First-principles data

crystal	space group	system	method	remark	result	lab value
GaInMgO4	R3m, rhombohedral	+1.6% biaxial strain in the (0001) plane	revTPSS	-	V/N 12.0 Å³ per atom	-
Br12CrCs4Ge	R-3m, rhombohedral	-3% uniaxial strain along [0001]	DFT-PBEsol	-	V/N 32.4 Å³ per atom	-
Xe	P6_3/mmc, hexagonal	-	rVV10	-	calculated band gap 5.72 eV	Xe (Fm-3m): band gap = 9.28 eV (experimental value quoted from Haensel et al.)
Cd2Hg2S3Se3Zn2	P1, triclinic	P1 order with 75% unlike pairs	DFT-PBEsol	-	E_form -0.49 eV atom⁻¹	-
Fe2S3N	Cc	-	HSE12s	doubtful: it includes the strain energy of another functional's geometry	energy relative to the ordered Pm structure 39.84 meV per atom	-
AgAu5Hf4Pd2	I4mm, tetragonal	I4mm order with 10% unlike pairs	hybrid DFT (HSE06)	-	mean density of states in a window of roughly ±0.4 eV centred on E_F 0.212 states/eV per atom	-
Hf2Nb3Te4	Cm, monoclinic	-	hybrid DFT (HSE06)	doubtful: it includes the strain energy of another functional's geometry	E_form -0.66 eV atom⁻¹	-
Cs3KPd2H4	Amm2	-	DFT (r2SCAN)	-	incompressibility 15 GPa	-
PbTe2Zn	P4/mmm, tetragonal	-	SG4	-	C13 16.93 GPa; C33 118.2 GPa; C44 12.93 GPa; Hill-averaged Poisson ratio 0.312; speed of sound (longitudinal, polycrystalline) 3.205 km s⁻¹; transverse sound velocity v_t of the polycrystalline aggregate 1.677 km s⁻¹	-
Fe2NiPb	P4/mmm	-	DFT-PBEsol	-	net spin moment 1.22 Bohr magnetons per atom	-
CoInNiSb	Pmma, orthorhombic	+3% biaxial strain in the (100) plane	MACE-MPA-0 (machine-learned potential)	-	V/N 18.0 Å³ per atom	-
Ba2O5W	Pnma, orthorhombic	+1.5% shear strain between [001] and [100]	DFT-PBEsol	doubtful	CBM effective mass 1.17 m0	-
Al2C2Cr3Nb	P3m1, trigonal	-	hybrid DFT (HSE06)	-	E_form 0.13 eV atom⁻¹	-
KNi2S2	I4/mmm, tetragonal	-	DFT-PBEsol	-	V/N 17.2 Å³ per atom	volume = 18.44 Å³/atom (diffraction)
FeNi4Pd2Pt	Pmmm, orthorhombic	-	DFT-PBEsol	-	lowest zone-centre optic mode frequency (negative when imaginary) 102.8 cm-1	-
BaCe2O6Sr3	C2, monoclinic	-	SevenNet-l3i5 (machine-learned potential)	-	incompressibility 88 GPa	-
Al4As4GaInP2	Cm, monoclinic	on the lattice of InGaAl4Sb4P2	B3PW91	-	calculated smallest valence-to-conduction band gap at the same k-point 1.313 eV; median photon energy of the optical transitions 4.737 eV	-
Mo3S7TeV	Pm, monoclinic	-	r2SCAN+D3(BJ)	-	unit cell dimension a 5.562 Å; length of lattice vector b 3.218 Å; cell parameter along the c axis 12.42 Å; theoretical density 5.160 g/cm^3; mean nearest-neighbour (NN) spacing 2.403 Å; interaxial angle β in the conventional cell 90.23 °	-
AlCo7	Fm-3m, cubic	+0.75% biaxial strain in the (001) plane	PET-OMat-S (machine-learned potential)	-	E_strained − E_unstrained 0.683 meV per atom; ⟨σ_∥⟩ (tension positive) 1.244 GPa	-
VTaO4	P2/c	-	hybrid DFT (HSE06)	doubtful	calculated band gap 2.58 eV	-
Fe3Ni4Pt	C2/m, monoclinic	-	hybrid DFT (HSE06)	-	mean density of states in a window of roughly ±0.2 eV centred on E_F 0.270 states/eV per atom; spin polarization near E_F -25.03 %; largest atomic spin magnetic moment 3.384 μ_B	-
Al5Y4Zn	Amm2, orthorhombic	+1% uniaxial strain along [100]	r2SCAN+SOC	-	mean density of states in a window of roughly ±0.2 eV centred on E_F 0.723 states/eV per atom	-
BaBrLaO2	I4mm, tetragonal	on the lattice of LaPbO2Br	DFT (r2SCAN)	-	C33 61.00 GPa; C44 12.68 GPa; Hill-averaged Poisson ratio 0.310; speed of sound (longitudinal, polycrystalline) 3.801 km s⁻¹; transverse sound velocity v_t of the polycrystalline aggregate 1.996 km s⁻¹; Debye temperature from elastic wave velocities 236.3 K	-
Cd4SeTe4Zn	R3m, rhombohedral	-	hybrid DFT (HSE06)	-	calculated smallest valence-to-conduction band gap at the same k-point 1.304 eV	-